When fersmite (CaNb2O6) (r2SCAN-optimized structure) is calculated with TASK, the computed smallest valence-to-conduction band separation at the same k-point is 4.80 eV.
When grossite (CaAl4O7) is calculated with r²SCANh, the computed smallest valence-to-conduction band separation at the same k-point is 5.67 eV.
When Ag2CrO4 (Pnma) (r2SCAN-optimized structure) is calculated with an optimally tuned hybrid with spin-orbit coupling, the computed smallest valence-to-conduction band separation at the same k-point is 3.34 eV.
When KZn4(BO3)3 (P2/c) (on the r2SCAN structure) is calculated with HSE06 with spin-orbit coupling, the computed smallest valence-to-conduction band separation at the same k-point is 4.78 eV.
In experiments on CuSbS2 (Pnma), the smallest direct gap is 1.6 eV (300 K, optical absorption). We ran PBE on chalcostibite CuSbS2 and found that its computed smallest valence-to-conduction band separation at the same k-point is 0.83 eV.
We ran r²SCAN+D4 on alunite (KAl3(SO4)2(OH)6) and found that its computed smallest valence-to-conduction band separation at the same k-point is 7.12 eV.
When LaCuOSe (P4/nmm) is measured, the band gap is 2.8 eV (ZrCuSiAs type). We ran HSE06 on LaCuOSe (P4/nmm) (on the r2SCAN structure) and found that its computed smallest valence-to-conduction band separation at the same k-point is 2.72 eV.
When Cu4O3 (paramelaconite, I41/amd) is measured, the smallest direct gap is 1.37 eV (film, 300 K, UV-Vis-NIR transmission and reflectance). When paramelaconite (Cu4O3) (r2SCAN-optimized structure) is calculated with r²SCAN0, the computed smallest valence-to-conduction band separation at the same k-point is 3.72 eV.
When CsSbS2 (P21/c) is calculated with BEEF-vdW, the computed smallest valence-to-conduction band separation at the same k-point is 1.95 eV.
When CsTmZnTe3 (Cmcm) is calculated with PBE0 (remark: 4f levels left out), the computed smallest valence-to-conduction band separation at the same k-point is 2.80 eV.
We ran r²SCAN0 on LiBa4Ga5Se12 (P-421c) (structure relaxed with r2SCAN+rVV10) and found that its computed smallest valence-to-conduction band separation at the same k-point is 3.92 eV.
We ran r²SCAN0 on Ge and found that its computed smallest valence-to-conduction band separation at the same k-point is 1.70 eV.
We ran r²SCAN+D3 on RbClO3 (R3m) and found that its computed smallest valence-to-conduction band separation at the same k-point is 5.61 eV.
Experiment gives TlCl (Pm-3m) a smallest direct gap of 3.42 eV. When TlCl (Pm-3m) (on the r2SCAN+rVV10 structure) is calculated with G0W0@PBE, the computed smallest valence-to-conduction band separation at the same k-point is 3.32 eV.
In the lab, Tl3PS4 (Pnma) shows a band gap of 2.0 eV (from S K emission and absorption edges, error 0.2 eV, X-ray emission and absorption). When Tl3PS4 (Pnma) is calculated with B3LYP (remark: it relaxed far from the starting structure), the computed smallest valence-to-conduction band separation at the same k-point is 3.72 eV.
In the lab, NaCl (Fm-3m) shows a band gap of 8.5 eV. When NaCl (r2SCAN-optimized structure) is calculated with CAM-B3LYP, the computed smallest valence-to-conduction band separation at the same k-point is 9.51 eV.
Measurements on NaBr (Fm-3m) find a band gap of 7.5 eV (rock-salt, approximate). We ran G0W0@PBE on rock-salt NaBr (Fm-3m) (structure relaxed with r2SCAN+rVV10) and found that its computed smallest valence-to-conduction band separation at the same k-point is 6.91 eV.
We ran BLYP on LiSrAl3N4 (P-1) and found that its computed smallest valence-to-conduction band separation at the same k-point is 3.22 eV.
When InBr (Cmcm) is measured, the smallest direct gap is 2.33 eV (2 K, polarised reflection). When InBr (Cmcm) is calculated with HSE06, the computed smallest valence-to-conduction band separation at the same k-point is 2.01 eV.
When CaSiN2 (Pbca) is measured, the optical gap is 4.5 eV (at an unstated temperature, by diffuse reflectance). We ran r2SCAN on CaSiN2 (Pbca) and found that its computed smallest valence-to-conduction band separation at the same k-point is 4.00 eV.
In experiments on HgGa2S4 (I-4), the smallest direct gap is 2.85 eV (single crystal, 300 K, approximate, onset of direct transitions, Schottky barrier photosensitivity spectrum). We ran DD-RSH-CAM with spin-orbit coupling on defect chalcopyrite HgGa2S4 (r2SCAN-optimized structure) and found that its computed smallest valence-to-conduction band separation at the same k-point is 3.12 eV.
When Sr2PbO4-type Cd2SnO4 is calculated with HSE06, the computed smallest valence-to-conduction band separation at the same k-point is 2.11 eV.
When YVO4 (I41/amd) is measured, the band gap is 3.8 eV (zircon, single crystal, optical absorption and reflectance). When zircon-type YVO4 is calculated with HSE06+D3, the computed smallest valence-to-conduction band separation at the same k-point is 4.61 eV.
When orthorhombic Al2W3O12 is calculated with HSE06, corrected for spin-orbit coupling, the computed smallest valence-to-conduction band separation at the same k-point is 6.19 eV.
Experimentally, BAs (F-43m) has a smallest direct gap of 4.12 eV (zinc blende, 300 K, spectroscopic ellipsometry). We ran an optimally tuned hybrid with spin-orbit coupling on cubic BAs (r2SCAN-optimized structure) and found that its computed smallest valence-to-conduction band separation at the same k-point is 3.98 eV.
Experimentally, AgAlTe2 (I-42d) has a band gap of 2.35 eV (chalcopyrite). We ran LC-ωPBE on chalcopyrite AgAlTe2 (structure relaxed with r2SCAN+rVV10) and found that its computed smallest valence-to-conduction band separation at the same k-point is 6.61 eV.
When Ba3Zr2S7 (P42/mnm) is measured, the band gap is 1.28 eV (single crystal, 295 K, photoluminescence peak). We ran HLE17 on Ba3Zr2S7 (P42/mnm) (structure relaxed with r2SCAN+rVV10) and found that its computed smallest valence-to-conduction band separation at the same k-point is 1.20 eV.
As measured, AgInSe2 (I-42d) has a band gap of 1.24 eV (chalcopyrite). When chalcopyrite AgInSe2 (I-42d) (on the r2SCAN+rVV10 structure) is calculated with TASK, the computed smallest valence-to-conduction band separation at the same k-point is 1.08 eV.
We ran B3LYP on Na2B8O13 (P21/c) and found that its computed smallest valence-to-conduction band separation at the same k-point is 7.37 eV.
As measured, Na3Sb (P63/mmc) has a band gap of 1.1 eV (α). We ran HSEsol on hexagonal Na3Sb and found that its computed smallest valence-to-conduction band separation at the same k-point is 1.01 eV.
When BaO (Fm-3m) is measured, the smallest direct gap is 3.98 eV (NaCl type, single crystal, 2 K, direct gap at X point). We ran HSE06 on NaCl-type BaO (r2SCAN-optimized structure) and found that its computed smallest valence-to-conduction band separation at the same k-point is 3.32 eV.
As measured, CsGdZnTe3 (Cmcm) has a band gap of 2.12 eV (orthorhombic, approximate). When CsGdZnTe3 (Cmcm) (structure relaxed with r2SCAN+rVV10) is calculated with CAM-B3LYP, the computed smallest valence-to-conduction band separation at the same k-point is 4.68 eV.